Computed values

r2SCAN gives In1 O3 Sc1 (P3m1) (constrained to the LuScO3 lattice) a computed bandgap energy of 2.6 eV.
Experimentally, Li1 Mg1 Pt1 Sn1 (F-43m) has a volume of 16.36 Å³/atom (diffraction). WC gives Li1 Mg1 Pt1 Sn1 (F-43m) a volume per atom of 17 Å3/atom.
SevenNet-0 (machine-learned potential) gives Zn2GaAl3O8 (Cm) a volume per atom of 10 Å3/atom.
LDA gives In1 Li1 O1 (P4/mmm) a formation enthalpy of -1.4 eV/atom.
vdW-DF-cx predicts that I1 Mg2 P1 (R3m) has a lowest q = 0 optical phonon frequency ν_opt (minus sign if imaginary) of 42.68 cm^-1.
GW (G₀W₀@PBE) predicts that Cd1 Hg1 S3 Zn1 (P3m1) has a computed lowest direct bandgap of 1.048 eV.
r2SCAN predicts that ordered Hf0.25Ti0.75 (P-6m2) has a density of states within about 0.2 eV of the Fermi energy of 0.864 states/eV per atom and an average Fermi velocity of 3.011 10⁵ m/s.
As measured, GaP (F-43m) has a band gap of 2.26 eV (cubic, 300 K). LDA gives zinc-blende GaP (F-43m) a computed bandgap energy of 1.3 eV.
EAM (force field) gives AgCu11Al4 (P-4m2) (remark: doubtful: it relaxed to a cell whose proportions differ from the given one's by over 8%) an arithmetic mean of the Voigt and Reuss shear moduli of 24.93 GPa, a polycrystalline Young's modulus (Hill) of 69.18 GPa, a C11 of 125.1 GPa, a C12 of 81.56 GPa, a C13 of 98.66 GPa and a C33 of 115.0 GPa.
r2SCAN predicts that ordered MoGe0.5Si1.5 (Amm2) (ε_[100] = -0.8%, uniaxial) has a density of states within about 0.2 eV of the Fermi energy of 0.074 states/eV per atom, a strain-induced change in total energy of 1.245 meV/atom and a uniaxial stress σ (positive in tension) of -3.518 GPa.
As measured, unstrained Nb3Ir (Pm-3n) has a volume of 16.92 Å³/atom (diffraction). r2SCAN predicts that A15 Nb3Ir ((001) biaxial strain, ε = -1.2%) has a volume per atom of 17 Å3/atom.
PBE+D3(BJ) gives ordered In0.25Ga0.75Te0.5Se0.5 (P3m1) (at a pressure of 4 GPa) a ΔV/V of -9.674 %.
PBE gives ordered Fe2Sb0.5P0.5 (P4mm) (constrained to the Fe4AsP lattice) a net magnetization of 0.0 μB per atom.
vdW-DF-cx predicts that Ga1 La1 O4 Sr1 (I4mm) ((110) biaxial strain, ε = -0.75%) has a strain-induced change in total energy of 1.430 meV/atom and an average in-plane stress (tensile positive) of -2.277 GPa.
PBEsol gives ordered BaTi0.5Zr0.5O3 (P4/mmm) (constrained to the Ba2HfZrO6 lattice) a mean NN distance of 2.209 Å and a ⟨d_NN⟩ (Ti site, 6-fold coordination) of 2.047 Å.
PET-OMat-S (machine-learned potential) predicts that Ga10 Pt2 Sc1 Y1 (Pmmm) has a formation enthalpy of -0.5 eV/atom.
PBE gives ordered Sc0.875In0.125N (P2/m) ((001) biaxial strain, ε = +3%) (remark: doubtful: the gap is so narrow that the bands may be inverted) an effective mass of electrons of 0.28 m_e.
LDA gives Co2 Ni1 Pd1 Pt2 (C2/m) ((001) biaxial strain, ε = +1%) a net magnetization of 0.9 μB per atom.
In the lab, ZrO2 (Pca21) shows a volume of 11.28 Å³/atom (diffraction). PBEsol gives polar orthorhombic ZrO2 a volume per atom of 11 Å3/atom.
r2SCAN gives ordered Ta0.5Nb0.5O2 (P21/c) a density of states within about 0.4 eV of the Fermi energy of 0.393 states/eV per atom.
RPBE gives Al2 Ni1 Ru1 (P4/mmm) ((110) biaxial strain, ε = +2%) a volume per atom of 13 Å3/atom.
In the lab, Ni2MnGa (Fm-3m) shows an ordered moment of 2.74 μB (L2_1, for Mn, extrapolated to 0 K by fit, polarised neutron scattering). LDA (VWN) predicts that cubic Heusler Ni2MnGa has a density of states within about 0.2 eV of the Fermi energy of 0.707 states/eV per atom, an average Fermi velocity of 4.147 10⁵ m/s, a spin polarisation in the vicinity of the Fermi level of -31.88 % and a maximum atom-resolved spin moment of 3.268 μ_B.
PBE gives Al4 Mo2 Pt1 Rh1 (R-3m) (at a pressure of 12 GPa) a lattice parameter a of 4.269 Å, a length of lattice vector c of 20.89 Å, a density of 9.034 g/cm3, a mean NN distance of 2.586 Å and a ⟨d_NN⟩ (Pt site, 14-fold coordination) of 2.792 Å.
As measured, Zr3N4 (cubic (c-Zr3N4), I-43d) has a band gap of 1.6 eV. HSE06@PBE predicts that spinel Zr3N4 has a computed bandgap energy of 1.7 eV.